ZnTe (space group Cmcm)
functional: GGA-PBEsol
energy of formation: -0.14 eV/atom
measured: ZnTe (F-43m): formation enthalpy = -28.1 kcal/mol (298 K)

AuAg (space group Pm-3m)
functional: MS2
density of states within about 0.2 eV of the Fermi level: 0.292 states/eV per atom
energy relative to the CuPt type structure: 33.15 meV/atom

CaSrTa2O6 (space group P4/mmm)
functional: MACE-MPA-0 (machine-learned potential)
energy of formation: -2.97 eV/atom

cubic CdF<sub>2</sub>
functional: r²SCAN
volume: 12.9 Å³/atom
measured: volume = 13.03 Å³/atom (diffraction)

rutile-type CoF<sub>2</sub>, -3.6% biaxial strain in the (001) plane
functional: GGA-PBE
largest spin moment on one atom: 2.585 μB
energy relative to the unstrained cell: 15.57 meV/atom
mean in-plane stress, positive in tension: -5.560 GPa
measured: unstrained CoF2 (P42/mnm): ordered moment = 2.57 μB (for Co, at a low temperature)

ZrGe<sub>3</sub>O<sub>8</sub> (space group P2/m)
functional: GGA-PBEsol
theoretical band gap: 1.36 eV

ScGaGe (space group P63/mmc)
functional: r²SCAN
energy of formation: -0.42 eV/atom

SnMgSiGeN<sub>4</sub> (space group Cm), -1% biaxial strain in the (001) plane
functional: GGA-PBEsol
energy relative to the unstrained cell: 2.232 meV/atom
mean in-plane stress, positive in tension: -2.712 GPa

Ag<sub>4</sub>Fe<sub>2</sub>O<sub>5</sub> (space group Fddd)
functional: r²SCAN
largest spin moment on one atom: 3.960 μB

rutile TiO2 (space group P42/mnm), at 4.5 GPa
functional: GGA-PBE
static permittivity: 695.5
measured: TiO2 (rutile, P42/mnm) at ambient pressure: static permittivity = 85 (ceramic)

WMo2 (space group Fmmm), +1.5% biaxial strain in the (001) plane
functional: EAM (force field)
volume: 16.0 Å³/atom

magnetite (Fe<sub>3</sub>O<sub>4</sub>) (space group Fd-3m), +1.2% biaxial strain in the (001) plane
functional: GGA-PBE
remark: not the ground state
net moment: 1.94 μB/atom
measured: unstrained Fe3O4 (inverse spinel, Fd-3m): saturation moment per atom = 0.581 μB (extrapolated to 0 K from magnetization above 120 K)

Ce<sub>2</sub>MnN<sub>2</sub>Cl<sub>2</sub> (space group I4/mmm), +3% uniaxial strain along [001]
functional: GGA-PBEsol
remark: doubtful
net moment: 0.23 μB/atom

Pb<sub>2</sub>AlTaO<sub>6</sub> (space group P4/mmm), +0.5% biaxial strain in the (001) plane
functional: GGA-PBE
lowest optical phonon at the zone centre (negative if imaginary): -34.03 cm⁻¹
mean electronic relative permittivity: 6.599
long-wavelength refractive index (mean over directions): 2.569

In2SeS (space group P3m1), at 4.5 GPa
functional: r2SCAN+rVV10
hole mass (harmonic mean over directions): 0.263 m_e

LuSi<sub>2</sub>NbO<sub>8</sub> (space group I-4m2)
functional: MACE-MPA-0+D3(BJ) (machine-learned potential)
shear modulus (Hill average): 93.99 GPa
Young's modulus (Hill average): 245.5 GPa
elastic constant C11: 388.6 GPa
elastic constant C12: 69.95 GPa
elastic constant C13: 135.9 GPa
elastic constant C33: 459.4 GPa

FeBNP (space group P-6m2)
functional: rev-vdW-DF2
remark: not the ground state
net moment: 0.34 μB/atom

Sb2S3 (space group C2/m), +3% biaxial strain in the (001) plane
functional: PBE+D3(BJ)
volume: 24.5 Å³/atom
measured: unstrained Sb2S3 (Pnma): volume = 24.25 Å³/atom (diffraction)

Cs<sub>2</sub>O (space group R-3m)
functional: GGA-PBE
remark: doubtful
static permittivity: 12.1

monoclinic O6RuSnSr2 (space group #12), +0.5% uniaxial strain along [100]
functional: SevenNet-l3i5 (machine-learned potential)
energy relative to the unstrained cell: 0.153 meV/atom
uniaxial stress, positive in tension: 0.745 GPa

HfZrGe<sub>2</sub>O<sub>8</sub> (space group I-4), +1% biaxial strain in the (001) plane
functional: HSE06@PBE
theoretical smallest direct gap: 5.847 eV

TaNbW<sub>2</sub>S<sub>8</sub> (space group Cmmm), +3% shear strain between [001] and [100]
functional: LDA
density of states within about 0.4 eV of the Fermi level: 0.439 states/eV per atom
energy relative to the unstrained cell: 3.865 meV/atom
shear stress: 2.187 GPa

Ti<sub>4</sub>S<sub>7</sub>Se (space group R3m)
functional: B3LYP
remark: doubtful: the step to a band edge, which was taken from another method's bands, may not hold here
theoretical smallest direct gap: 0.736 eV

CoCr<sub>2</sub>O<sub>4</sub> (space group F-43m), -2.25% biaxial strain in the (111) plane, other dimensions held
functional: r²SCAN
largest spin moment on one atom: 2.877 μB
energy relative to the unstrained cell: 17.07 meV/atom
mean in-plane stress, positive in tension: -11.82 GPa

Hf<sub>3</sub>GeO<sub>8</sub> (space group P4/mmm)
functional: GGA-PBE
energy of formation: -2.81 eV/atom

Zr<sub>3</sub>Si<sub>3</sub>N<sub>8</sub> (space group R3)
functional: GGA-PBE
hole mass (harmonic mean over directions): 1.425 m_e

KLaSn<sub>2</sub>O<sub>6</sub> (space group P4/mmm), +4.5% shear strain between [110] and [001]
functional: PBE+D3(BJ)
theoretical band gap: 1.36 eV

Ga<sub>2</sub>PAs (space group P-4m2), +1% biaxial strain in the (100) plane
functional: GGA-PBEsol
remark: doubtful
static permittivity: 14.4

Bi<sub>3</sub>As (space group Cm)
functional: PET-OMat-S (machine-learned potential)
volume: 32.9 Å³/atom

HfTiS<sub>4</sub> (space group P-3m1), +2% biaxial strain in the (0001) plane, other dimensions held
functional: HSE
theoretical band gap: 1.14 eV

NiAgIn4 (space group I422)
functional: SevenNet-0 (machine-learned potential)
energy of formation: -0.05 eV/atom

tetragonal PbTiO<sub>3</sub> (space group P4mm)
functional: GGA-PBEsol
elastic constant C44: 56.53 GPa
Poisson's ratio (Hill average): 0.259
longitudinal speed of sound in a polycrystal: 4.236 km/s
transverse speed of sound in a polycrystal: 2.417 km/s
elastic Debye temperature: 343.8 K
measured: C44 = 65 GPa (single crystal, Brillouin scattering), Poisson's ratio = 0.2 (perovskite, ceramic, approximate), Debye temperature = 337 K (polycrystal, calorimetric, specific heat)